Computed values

WNiB (Pnma) | DFT (r2SCAN) | rigidity modulus: 177 GPa | E-modulus: 451 GPa
Th3Se2S4 (P3m1, no. 156) | r2SCAN+rVV10 | E_f: -2.05 eV per atom
LaF3 (I4/mmm, no. 139) | hybrid DFT (HSE06) | calculated smallest direct band-gap energy Eg,dir: 8.06 eV; vs expt.: LaF3 (P-3c1): band gap = 11.2 eV (at an unstated temperature)
Ni15Nb2Sc3 (R-3m, no. 166) | DFT (PBE) | volume: 12.6 Å^3/atom
CdTlF3 (P3m1, no. 156) | hybrid DFT (HSE06) | calculated smallest direct band-gap energy Eg,dir: 4.55 eV
CNBr (Pmmn, no. 59) | r2SCAN+rVV10 | ρ: 2.76 g cm⁻³ | signed distance to the hull of all other phases (positive above): 531 meV/atom | cohesive energy: 4.15 eV per atom; vs expt.: density = 2.015 g/cm³ (293 K)
TaNBr2 (P2_1/m, no. 11) | hybrid DFT (HSE06) | E_f: -1.08 eV per atom
Zn2Li10O7 (P-1, no. 2) | DFT (r2SCAN) | volume: 9.0 Å^3/atom
TaOsNa2O6 (P2_1/c, no. 14), transition: Néel | r2SCAN linear response, Monte Carlo | linear-response Néel temperature TN: 561 K
MnRb2Cl5 (P4/mmm, no. 123) | DFT (r2SCAN) | largest atomic magnetic moment: 3.60 μ_B | saturation magnetisation μ_0M_s: 0.00 T | energy advantage of parallel spin alignment over the best alternative arrangement: -77 meV per magnetic atom
In5CoCe (P4/mmm, no. 123) | DFT (PBE) | largest atomic magnetic moment: 0.74 μ_B | saturation magnetisation μ_0M_s: 0.06 T | Fermi-level spin polarization magnitude: 47 % | energy advantage of parallel spin alignment over the best alternative arrangement: 8 meV per magnetic atom
Ga3Sc5 (I4/mcm, no. 140) | DFT (r2SCAN) | ρ: 4.33 g cm⁻³ | signed distance to the hull of all other phases (positive above): 18 meV/atom | cohesive energy: 4.17 eV per atom | D(EF): 0.71 per eV per atom
MgCa2Ge2O7 (P-42_1m, no. 113) | r2SCANh | magnetic moment: 0.00 μB/atom
AuScSi (P-62m, no. 189) | DFT (r2SCAN) | volume: 17.4 Å^3/atom; vs expt.: AuScSi (P-6m2): volume = 17.42 Å³/atom (diffraction)
Ta4BP (I422, no. 97) | DFT (r2SCAN) | calculated band gap: 0.00 eV
Ca2MoCl6 (Pmma) | r2SCAN+U+rVV10 | signed distance to the hull of all other phases (positive above): 134 meV/atom
TcAu2I6 (C2/m, no. 12) | r2SCAN+rVV10 | volume: 37.9 Å^3/atom
InAuCl4 (C2/c, no. 15) | DFT (r2SCAN) | volume: 29.1 Å^3/atom
MnS (P6_3/mmc, no. 194) | r2SCAN+rVV10 | largest atomic magnetic moment: 4.21 μ_B | saturation magnetisation μ_0M_s: 0.00 T | energy advantage of parallel spin alignment over the best alternative arrangement: -236 meV per magnetic atom; vs expt.: MnS (α, Fm-3m): ordered moment = 5 μB (for Mn, low temperature, neutron diffraction)
SnKCsI6 (I-4, no. 82) | r2SCAN+rVV10 | ρ: 4.59 g cm⁻³ | cohesive energy: 2.54 eV per atom
UCr2Si2C (P4/mmm) | DFT (r2SCAN) | magnetic moment: 0.00 μB/atom
ordered TlBr0.25Cl0.75 (Im-3m, no. 229) | DD-RSH-CAM with spin-orbit coupling | calculated band gap: 2.54 eV
perovskite TiHgO3 (R-3c, no. 167) | hybrid DFT (HSE06) | calculated smallest direct band-gap energy Eg,dir: 2.86 eV | ρ: 8.71 g cm⁻³ | signed distance to the hull of all other phases (positive above): 102 meV/atom
AgFeC2O6 (R-3, no. 148) | DFT (r2SCAN) | calculated smallest direct band-gap energy Eg,dir: 1.13 eV